First-principles data

Calculations on FePtB (#69) with MACE-MPA-0 (machine-learned potential) yield an average volume per atom of 10.8 Å^3/atom.

With SevenNet-l3i5 (machine-learned potential), we obtain for cubic tantalum carbide an average volume per atom of 11.2 Å^3/atom. In the lab, it shows a volume of 11.04 Å³/atom (diffraction).

With PBE, we obtain for ZrCrN₂ (#187) (remark: not the ground state) an average volume per atom of 12.8 Å^3/atom.

With PBE+rVV10L, we obtain for cubic tungsten(VI) oxide ((110) in-plane biaxial strain of +1.6%) an E_strain of 8.927 meV atom⁻¹ and an average of the two in-plane principal stresses (tension taken as positive) of 6.510 GPa.

Calculations on cadmium telluride (uniaxial [001] strain of +2.4%) with PBEsol (remark: without LO-TO splitting) yield a highest Γ-point phonon frequency of 143 cm⁻¹. Measurements on unstrained CdTe (F-43m) find a highest zone-centre phonon of 141 cm⁻¹ (Raman scattering).

With PET-MAD-S 1.6+D3(BJ) (machine-learned potential), we obtain for lanthanum niobate (#88) ((001) in-plane biaxial strain of +1%) a min. optical phonon freq. at Γ (imag. as negative) of 84.37 cm⁻¹.

With r2SCAN, we obtain for SrMn₂BiO₆ (#107) (collinear AFM, moments changing sign from one (101) plane to the next) a near-Fermi-level density of states (DOS, window half-width ≈ 0.2 eV) of 0.145 states/eV per atom, a spin polarization P close to the Fermi level of 99.98 % and a max. atomic spin moment m_s of 3.095 μ_B.

Calculations on InGa2AlO6 (R3) (+3.38% shear strain between [0001] and [11-20]) with PBEsol yield a CBM effective mass of 0.24 m_0.

With r²SCAN+rVV10, we obtain for W₇Ta (#12) a near-Fermi-level density of states (DOS, window half-width ≈ 0.2 eV) of 0.350 states/eV per atom.

Calculations on HfTa₂W₂Cr (#12) with PBE+SOC yield a near-Fermi-level density of states (DOS, window half-width ≈ 0.2 eV) of 0.505 states/eV per atom.

Calculations on PbZnSeTe (#160) with r2SCAN yield an average volume per atom of 29.4 Å^3/atom.

Calculations on CoTiO3 (R-3) with PBE+U yield an average volume per atom of 10.6 Å^3/atom. Measurements on CoTiO3 (R-3) find a volume of 10.27 Å³/atom (diffraction).

Calculations on a 2D form of tin diselenide with PBE yield a valence band maximum below the vacuum level of 5.91 eV.

Calculations on lanthanum scandate (#12) (-1.5% biaxial (100) strain at constant perpendicular cell length) with r2SCAN yield a mean nearest-neighbor separation of 2.089 Å, a shortest Sc nearest-neighbour distance of 1.981 Å and a maximum first-shell bond length around scandium of 2.216 Å.

Calculations on BaSb₂ (#12) with LDA (remark: doubtful) yield a near-Fermi-level density of states (DOS, window half-width ≈ 0.2 eV) of 0.244 states/eV per atom.

Calculations on BaFe₂P₂I₂ (#71) (collinear AFM, moments changing sign from one (001) plane to the next) with PBEsol yield a total magnetic moment per atom of 0.00 μB per atom.

With PBE, we obtain for a 2D form of nickel(II) oxide (in-plane uniaxial ε = -1.6%, ⊥ shortest lattice translation) a near-Fermi-level density of states (DOS, window half-width ≈ 0.2 eV) of 0.656 states/eV per atom, a spin polarization P close to the Fermi level of -44.24 %, a max. atomic spin moment m_s of 0.933 μ_B, an E_strain of 2.945 meV atom⁻¹ and an in-plane uniaxial stress (+ tensile, − compressive) of -1.435 N/m.

Calculations on α-MgCl2 (R-3m) with PBE+D3(BJ) yield a min. optical phonon freq. at Γ (imag. as negative) of 156.9 cm⁻¹ and an average high-frequency dielectric constant of 2.871.

With r2SCAN, we obtain for Ga₂AlBN₄ (#8) (pressurized to 6 GPa) (remark: doubtful) a hole effective mass (harmonic mean over directions) of 1.058 m_0.

Calculations on TaNbCo3Ga (P-6m2) (-0.8% uniaxial strain along [0001]) with PBE yield a near-Fermi-level density of states (DOS, window half-width ≈ 0.4 eV) of 1.272 states/eV per atom, an E_strain of 0.759 meV atom⁻¹ and a uniaxial stress (+ tensile, − compressive) of -2.254 GPa.

With r2SCAN, we obtain for ZnReS4 (P2/m) a near-Fermi-level density of states (DOS, window half-width ≈ 0.2 eV) of 0.440 states/eV per atom.

With PBE, we obtain for VCoAg (Imm2) (+1.5% biaxial strain in the (001) plane) (remark: doubtful) a near-Fermi-level density of states (DOS, window half-width ≈ 0.2 eV) of 0.940 states/eV per atom, a mean magnitude of the group velocity on the Fermi surface of 1.878 10⁵ m/s, an E_strain of 3.805 meV atom⁻¹ and an average of the two in-plane principal stresses (tension taken as positive) of 3.214 GPa.

Calculations on MnBi₂Te₄ (#166) (uniaxial [112̄0] strain of -4.5%) with r2SCAN yield a total magnetic moment per atom of 0.71 μB per atom.

With r2SCAN, we obtain for zinc-blende BP (F-43m) (remark: without LO-TO splitting) a highest Γ-point phonon frequency of 820 cm⁻¹. When BP (F-43m) is measured, the highest zone-centre phonon is 794 cm⁻¹ (zinc blende, 300 K, Raman scattering).